First-principles data

When a film with its surfaces parallel to the (001) planes of NiPt (≈8 Å thick, Ni → Co substitution at the outermost Ni sites) is calculated with DFT (PBEsol), the net moment is 0.89 μB/atom.

When the (110) surface of Na2LiRhH6 in Fm-3m (5.1 Å film) is calculated with LAK, the ionization energy is 5.38 eV.

We ran r2SCAN+D3(BJ) on TiZrS₄ in C2/c, monoclinic and found that its onset of strong absorption (10 per μm) is 1.347 eV, its reflectance at 589 nm is 42.26 %, its refractive index at 589 nm is 3.853, its extinction coefficient at 589 nm is 1.772, its refractive index at 193 nm is 1.883 and its extinction coefficient at 193 nm is 1.781.

We ran HISS on Nb2MoCo in Fm-3m and found that its net moment is 0.31 μB/atom.

When an antimony-for-tellurium substitution (Sb_Te) (next to 3 Cd and 1 Zn) in CdZn₃Se₂Te₂ in P3m1, trigonal (12.5% Sb-doped) is calculated with DFT (r2SCAN), the lattice constant a is 4.199 Å, the lattice constant c is 14.15 Å, the mean distance from the doped site to its 4 nearest neighbours is 2.691 Å and the change in volume per atom is -0.494 %.

We ran TM on Hg substituting for Al (site 6 of 6) in CoCu3Al6 in P3m1 (1 in 18) (remark: doubtful: it includes the strain energy of another functional's geometry) and found that its substitution energy is 0.91 eV.

We ran r2SCAN+SOC on ScAuIn in P6̄2m, hexagonal and found that its density of states within about 0.2 eV of the Fermi level is 0.264 states/eV per atom.

When neutral interstitial hydrogen (Hᵢ) in Hf₅ZrC₆ in P3̄m1, trigonal (36-atom supercell, referenced to the pure elements) is calculated with rMS-RPBEl (remark: doubtful: it includes the strain energy of another functional's geometry), the defect formation energy is 0.87 eV.

We ran vdW-DF on Ga substituting for Zn in MgZnO2 in I-42d (under +0.75% of biaxial strain in the (001) plane, 1 in 8) (remark: doubtful: it includes the strain energy of another functional's geometry) and found that its substitution energy is 0.83 eV.

When BaAu₂SiS₃Se in P1, triclinic is calculated with PET-MAD-S 1.6 (machine-learned potential), the shear modulus (Hill average) is 11.35 GPa, the Young's modulus (Hill average) is 30.62 GPa and the Poisson's ratio (Hill average) is 0.349.

We ran WC on TiVC2 in P63/mmc and found that its computed band gap is 0.00 eV.

When the (010) facet of W₂NiB₂ in Immm, orthorhombic (6.8-Å-thick slab) is calculated with hybrid DFT (HSE06) (remark: doubtful: it includes the strain energy of another functional's geometry), the surface energy is 3.44 J/m2.

When the (001) facet of perovskite SrIrO₃ in Pnma, orthorhombic (8.3-Å-thick slab) is calculated with DFT (r2SCAN), the work function is 5.21 eV. As measured, SrIrO3 (orthorhombic perovskite, Pnma) has a work function of 5.3 eV (film, XPS secondary electron cut-off).

We ran PBE0 on InAl4P5 in I-4m2 and found that its computed widest gap near the Fermi level is 2.876 eV and its computed gap between filled and empty levels is 2.876 eV.

We ran r2SCAN+D3(BJ) on a nitrogen-for-oxygen substitution (N_O) (next to 1 Mg and 3 Sn) in Mg₃Sn₂ZnO₆ in Pm, monoclinic (substituted fraction x = 1/24) and found that its net spin moment of the cell is 1 μB and its largest spin moment on one atom is 0.321 μB.

When Cs₂ThI₆ in P3̄m1, trigonal is calculated with hybrid DFT (HSE06), the computed smallest direct gap is 4.068 eV and the hole mass (harmonic mean over directions) is 1.155 m_e.

We ran DFT-LDA on HfPtNiZn in I-4m2 (remark: doubtful: it includes the strain energy of another functional's geometry) and found that its energy of formation is -0.68 eV/atom.

When CaFeOSe in P21 is calculated with hybrid DFT (HSE06), the lattice constant a is 3.894 Å, the lattice constant b is 5.940 Å and the lattice constant c is 6.917 Å.

When the (010) facet of Au₅Sn₂Sb₂ in C2/m, monoclinic (6.7-Å-thick slab) is calculated with DFT (r2SCAN) (remark: doubtful: the cells may differ in a second way, such as a distortion that only some of them made, so their differences needn't come from the stated change), the surface energy is 0.38 J/m2.

When a (100) film of Ni2Si (about 8 Å thick) is calculated with PBEsol+SOC, the density of states within about 0.2 eV of the Fermi level is 0.391 states/eV per atom.

When a gallium-for-calcium substitution (Ga_Ca) in monocalcium aluminate in P2₁/m, monoclinic (substituted fraction x = 1/4) is calculated with DFT (PBEsol), the computed widest gap near the Fermi level is 2.419 eV and the computed gap between filled and empty levels is 0.227 eV.

When a lithium-for-indium substitution (Li_In) in indium disilicate in C2/m, monoclinic (substituted fraction x = 1/6) is calculated with DFT (r2SCAN), the substitution energy is 4.57 eV.

When a tin-for-arsenic substitution (Sn_As) (5-fold site) in Ba₂Ag₄SbAs₃ in C222, orthorhombic (substituted fraction x = 1/9) is calculated with N12, the density of states within about 0.4 eV of the Fermi level is 0.347 states/eV per atom.

When Ba₂Zn₃HgAl₂Ge₂ in C2, monoclinic is calculated with SG4 (remark: doubtful: it includes the strain energy of another functional's geometry), the energy of formation is -0.36 eV/atom.